DFT results

HfGeSi in Fdd2 was studied in PET-MAD-S 1.6 (machine-learned potential), where its formation energy equals -0.4 eV per atom.
ZnSnN2 in R-3m, No. 166 (on the lattice of ZnGeN2) was studied in WC, where its calculated smallest direct gap equals 1.225 eV.
Within DFT (PBEsol), Ti2NbVO8 in Cm (-2% biaxial strain in the (001) plane) is found to have a net magnetic moment of 0.2 μB per atom.
Within PET-OMAD-S (machine-learned potential), AgBiO3 in R-3 (-0.8% biaxial strain in the (0001) plane) is found to have an energy relative to the unstrained cell of 1.001 meV/atom and a mean in-plane stress, positive in tension of -1.363 GPa.
WC-type NbN was studied in DFT (PBEsol), where its density of states within about 0.2 eV of the Fermi level equals 0.117 states/eV per atom, its Drude plasma energy (mean over directions) equals 1.567 eV, its Drude plasma energy (in the basal plane) equals 1.660 eV, its Drude plasma energy (along c) equals 1.363 eV, its resistivity times mean free path, ρλ (mean over directions) equals 61.22 10⁻¹⁶ Ω m² and its resistivity times mean free path, ρλ (in the basal plane) equals 55.08 10⁻¹⁶ Ω m². In experiments on NbN (Fm-3m), the plasma energy is 9.15 eV (film, Drude-Lorentz fit to a published dielectric function) and the plasma energy is 7.17 eV (film, 295 K, Drude-Lorentz fit to published optical spectra).
Within DFT (PBEsol), Rb4HCl3 in P4/mmm (-1% biaxial strain in the (100) plane) is found to have a lowest optical phonon at the zone centre (negative if imaginary) of 26.47 cm⁻¹, a mean electronic relative permittivity of 2.516 and a long-wavelength refractive index (mean over directions) of 1.586.
Within DFT (PBE), HoFe3B3 in P6_3/mmc, No. 194 is found to have a lattice constant a of 3.438 Å and a lattice constant c of 16.39 Å.
SrHfCo2Ga10 in Pmmm, No. 47 was studied in DFT (r2SCAN), where its calculated band gap equals 0.0 eV.
Within DFT (PBE), Ga4As3P in P-43m, No. 215 is found to have a volume of 23 Å³ per atom.
3C-SiC (+1% biaxial strain in the (001) plane) was studied in DFT (PBE), where its static dielectric constant equals 10. As measured, unstrained SiC (3C, F-43m) has a static permittivity of 10.
Within DFT (LDA), Sn2SrCaHf4O12 in I4/mmm (remark: doubtful) is found to have a formation energy of -3.2 eV per atom.
Within EAM (force field), FeCo7 in P4/mmm, No. 123 (+3.38% shear strain between [110] and [001]) is found to have an energy relative to the unstrained cell of 3.953 meV/atom and a shear stress of 3.382 GPa.
Within DFT (PBEsol), RuAg in P4/mmm, No. 123 (remark: doubtful) is found to have a largest spin moment on one atom of 0.154 μB.
Within DFT (LDA), FeNiO2 in C2/m, No. 12 (+1% uniaxial strain along [010], other dimensions held) is found to have a largest spin moment on one atom of 3.178 μB.
wurtzite CdSe in P6_3mc, No. 186 (-2.4% biaxial strain in the (0001) plane) was studied in LDA (VWN) (remark: doubtful: the gap is so narrow that the bands may be inverted), where its hole mass (harmonic mean over directions) equals 0.086 m_e. In experiments on unstrained CdSe (P63mc), the hole mass is 0.6 m_e (density-of-states).
Li5FBr4 in I4/mmm, No. 139 was studied in DFT (PBE), where its volume equals 21 Å³ per atom.
Within DFT (PBE), Pb2HfTiO6 in Pmm2, No. 25 (-1.6% biaxial strain in the (001) plane) is found to have a volume of 14 Å³ per atom.
LiAg2Ga in Fm-3m, No. 225 (on the lattice of LiAg2Al) was studied in r2SCAN+D3(BJ), where its density of states within about 0.2 eV of the Fermi level equals 0.252 states/eV per atom and its mean Fermi velocity equals 13.00 10⁵ m/s.
Within PET-OMat-S (machine-learned potential), In2AlAs3 in I-4m2, No. 119 (-2.4% biaxial strain in the (110) plane) is found to have a lowest optical phonon at the zone centre (negative if imaginary) of 48.28 cm⁻¹.
BaCaLuAsO6 in P4/nmm, No. 129 was studied in DFT (PBE), where its mean electron effective mass equals 0.39 electron masses.
GeSi2 in I-4m2, No. 119 (-0.5% biaxial strain in the (001) plane) was studied in GFN1-xTB (tight binding), where its calculated smallest direct gap equals 0.577 eV.
Within r2SCAN0, NaBaTiBiO6 in F-43m, No. 216 is found to have a calculated band gap of 3.2 eV.
ZrRuN2 in R-3m, No. 166 was studied in DFT (r2SCAN) (remark: doubtful: it includes the strain energy of another functional's geometry), where its formation energy equals -0.9 eV per atom.
BAl3P2As2 in P3m1, No. 156 was studied in r2SCAN+D3(BJ), where its volume equals 19 Å³ per atom.